Measurements on NiAgO2 (R-3m) find a volume of 11.45 Å³/atom (diffraction). PET-OMAD-S (machine-learned potential) predicts that NiAgO2 (P2/m) has a volume of 11.3 Å³ per atom.

vdW-DF-C09 gives tetragonal BaMgAsF (P4/nmm, #129) a volume of 22.7 Å³ per atom.

r2SCAN meta-GGA gives trigonal Lu3YO6 (lutetium yttrium oxide) (P3m1, #156) a volume of 12.9 Å³ per atom.

DFT-LDA predicts that trigonal BaSrZn2SiGe (P3m1, #156) has a volume of 24.0 Å³ per atom.

MACE-MPA-0 (machine-learned potential) predicts that tetragonal ScCu2O4 (scandium copper oxide) (I4_1/a, #88) has a volume of 10.2 Å³ per atom.

HSE06 hybrid DFT gives monoclinic YScC (yttrium scandium carbide) (P2/m, #10) a volume of 20.3 Å³ per atom.

MACE-MPA-0 (machine-learned potential) gives hexagonal Ta2P3 (tantalum phosphide) (P-6m2, #187) a volume of 16.5 Å³ per atom.

r2SCAN meta-GGA gives hexagonal Ti-In-Ga compound Ti6InGa (P-6m2, #187) a volume of 17.1 Å³ per atom.

vdW-DF3-opt2 predicts that CaScCu2Si2 (P-3m1) has a volume of 17.3 Å³ per atom.

r2SCAN meta-GGA gives orthorhombic In3AlN4 (indium aluminum nitride) (Amm2, #38) a volume of 14.2 Å³ per atom.

DFT-LDA predicts that orthorhombic Ba4Pd2CuAuP4 (Imm2, #44) has a volume of 23.2 Å³ per atom.

As measured, ScSb (Fm-3m) has a volume of 25.05 Å³/atom (diffraction). r²SCAN+rVV10 predicts that hexagonal ScSb (scandium antimonide) (P6_3/mmc, #194) has a volume of 25.8 Å³ per atom.

r2SCAN meta-GGA gives rhombohedral LaPtAl4Ge2 (lanthanum platinum aluminum germanide) (R-3m, #166) a volume of 20.5 Å³ per atom.

HSE06 hybrid DFT predicts that monoclinic LiHg2TlTe2Se2 (C2, #5) has a volume of 31.4 Å³ per atom.

MACE-MPA-0 (machine-learned potential) gives ZrSc3Mo6Cr2 (R3m) a volume of 17.4 Å³ per atom.

HSE06 hybrid DFT predicts that tetragonal YInAl2N4 (yttrium indium aluminum nitride) (I-4, #82) ((001) biaxial strain, ε = +4.5%) has a volume of 13.1 Å³ per atom.

r2SCAN meta-GGA gives monoclinic Sr2ZnO2Br2 (C2/m, #12) a volume of 22.0 Å³ per atom.

r²SCAN-L predicts that orthorhombic Hf3NbCN3 (Pmm2, #25) has a volume of 11.6 Å³ per atom.

When Zr (Im-3m) is measured, the volume is 23.72 Å³/atom (diffraction). r2SCAN meta-GGA gives ω-Zr (P6/mmm, #191) a volume of 23.1 Å³ per atom.

GGA-PBEsol gives orthorhombic BeCd4Se3Te2 (Imm2, #44) (pressure: 1 GPa) a volume of 27.4 Å³ per atom.

r2SCAN meta-GGA gives monoclinic SrAl4S7 (strontium aluminum sulfide) (C2/c, #15) a volume of 24.4 Å³ per atom.

GGA-PBEsol gives tetragonal Ti4Ni4In2BiSb (I-4, #82) a volume of 17.1 Å³ per atom.

HSEsol gives Au2Ca2BiSb (P-4m2) a volume of 25.8 Å³ per atom.

MACE-MPA-0 (machine-learned potential) predicts that tetragonal Rb2BaPtO4 (rubidium barium platinum oxide) (I-4m2, #119) has a volume of 19.8 Å³ per atom.

GFN1-xTB (tight binding) gives monoclinic Al4SbAs3 (P2_1, #4) a volume of 19.9 Å³ per atom.

HSE06 hybrid DFT gives trigonal Ta2TiSi3C6 (P3m1, #156) a volume of 12.0 Å³ per atom.

rSCAN gives tetragonal HfZn2Sb (hafnium zinc antimonide) (I-4m2, #119) a volume of 18.2 Å³ per atom.

GGA-PBEsol predicts that Au2PdSn (I-4m2) has a volume of 17.4 Å³ per atom.

DFT-LDA gives CaLaSe2 (P4/mmm) a volume of 25.8 Å³ per atom.

TM predicts that orthorhombic Hf2ZrRu3Fe3Si3 (Imm2, #44) has a volume of 13.6 Å³ per atom.

MACE-MPA-0 (machine-learned potential) predicts that orthorhombic Sc2SSe2 (Immm, #71) (pressure: 2 GPa) has a volume of 22.5 Å³ per atom.

r²SCAN+SOC predicts that TiMo2AlC2 (P63/mmc) has a volume of 12.1 Å³ per atom.